First-principles data

Cd2Zn2Hg2S3Se3 (P1), P1 order with 75% unlike pairs by Stillinger-Weber (force field) => volume 24.6 Å³/atom
Ga2Al4Sb5As (Cm) by PET-MAD-S 1.6 (machine-learned potential) => volume 28.2 Å³/atom
triclinic C3H5N9 (P-1), biaxially strained by -2% in the (001) plane by PET-OMat-S+D3(BJ) (machine-learned potential) => volume 9.6 Å³/atom; vs lab value: unstrained C3H5N9 (P-1): volume 9.92 Å³/atom (150 K, diffraction)
rhombohedral CGa2Hf2 (R-3m) by GGA-PBEsol => volume 17.0 Å³/atom